Calculated properties

| Formula | Symmetry | Case | Functional | Volume per atom [Å^3/atom] | expt. |
|---|---|---|---|---|---|
| CsCl-type TiAu | - | - | PBEsol | 17 | volume = 17.23 Å³/atom (diffraction) |
| PdFeCo | I4mm, No. 107 | - | PBE | 13 | - |
| WMo<sub>7</sub>N<sub>8</sub> | P3m1, No. 156 | - | r2SCAN+SOC | 10 | - |
| Hg<sub>5</sub>S<sub>3</sub>SeTe | Imm2, No. 44 | at 8 GPa | PET-OMat-S+D3(BJ) (machine-learned potential) | 25 | - |
| TeMoO<sub>6</sub> | P4/mmm, No. 123 | at 4.5 GPa | r2SCAN | 13 | - |
| Mg<sub>2</sub>SnGeO<sub>6</sub> | R3, No. 146 | - | SevenNet-0 (machine-learned potential) | 11 | - |
| Al<sub>2</sub>GaBNP<sub>3</sub> | Amm2, No. 38 | - | PBEsol | 16 | - |
| BaCaZr<sub>2</sub>O<sub>6</sub> | P4/mmm, No. 123 | - | PBE | 15 | - |
| ilmenite CdSnO<sub>3</sub> | R-3, No. 148 | - | PBEsol+D3 | 13 | - |
| K2TaNbS6 | P4/m | at 6 GPa | PET-OMAD-S (machine-learned potential) | 20 | - |
| wurtzite BeSe | - | -1.5% biaxial strain in the (0001) plane | MACE-MPA-0 (machine-learned potential) | 18 | - |
| PbRuO<sub>4</sub> | Cmmm, No. 65 | - | PBE | 13 | - |
| Cs2AuAsI6 | Fm-3m | - | PET-MAD-S 1.6 (machine-learned potential) | 40 | - |
| LaPb<sub>2</sub>TaO<sub>6</sub> | C2/m, No. 12 | - | PBE | 16 | - |
| W<sub>3</sub>MoO<sub>12</sub> | Pmm2, No. 25 | +1.5% biaxial strain in the (100) plane | MACE-MPA-0 (machine-learned potential) | 15 | - |
| In<sub>4</sub>N<sub>3</sub>P | Pmm2, No. 25 | - | SevenNet-0 (machine-learned potential) | 18 | - |
| HfZrS2Se2 | P-3m1 | -2% biaxial strain in the (0001) plane | PET-OMAD-S+D3(BJ) (machine-learned potential) | 21 | - |
| Na<sub>11</sub>Ag<sub>3</sub>Mn<sub>2</sub>O<sub>9</sub> | P3, No. 143 | - | PBE+U | 15 | - |
| Pt<sub>6</sub>GeSi | P4/mmm, No. 123 | at 1.5 GPa | PBEsol | 15 | - |
| WMoO4 | Cm | at 1 GPa | PBE+D3(BJ) | 11 | - |
| Ta<sub>2</sub>Nb<sub>2</sub>CN<sub>3</sub> | P4/mmm, No. 123 | - | PET-OMat-S (machine-learned potential) | 11 | - |
| AlGaN<sub>2</sub> | P3m1, No. 156 | -2% biaxial strain in the (11-20) plane | r2SCAN | 11 | - |
| gamma-Ge<sub>3</sub>N<sub>4</sub> | Fd-3m, No. 227 | - | PBEsol | 10 | - |
| VCrSe<sub>2</sub> | C2/m, No. 12 | +2.4% uniaxial strain along [010] | PET-OMat-S (machine-learned potential) | 18 | - |
| Mg<sub>4</sub>SnGeSi<sub>2</sub>N<sub>8</sub> | P1, No. 1 | +1.5% uniaxial strain along [100] | PET-OMAD-S (machine-learned potential) | 12 | - |
| Fe<sub>2</sub>AlB<sub>2</sub> MAB phase | - | +1.6% biaxial strain in the (001) plane | MACE-MPA-0 (machine-learned potential) | 9 | unstrained Fe2AlB2 (Cmmm): volume = 9.28 Å³/atom (diffraction) |
| 6H-SiC | P63mc | started as P63mc (form 2) | SevenNet-l3i5+D3(BJ) (machine-learned potential) | 10 | volume = 10.36 Å³/atom (6-layer polytype, diffraction) |
| Pd2Au2In3Sn | Amm2 | +1.2% uniaxial strain along [001] | LDA | 19 | - |
| zeta′-Au<sub>5</sub>Sn | - | -0.75% biaxial strain in the (0001) plane | PBE | 19 | unstrained Au5Sn (R32): volume = 17.88 Å³/atom (diffraction) |
| Al<sub>3</sub>InN<sub>4</sub> | P-43m, No. 215 | P-43m order | r2SCAN | 12 | - |
| La<sub>3</sub>LuO<sub>6</sub> | Pm, No. 6 | - | MACE-MPA-0 (machine-learned potential) | 16 | - |
| CoNi<sub>3</sub>Si<sub>4</sub> | R3, No. 146 | +1.5% biaxial strain in the (0001) plane | PET-OMAD-S (machine-learned potential) | 11 | - |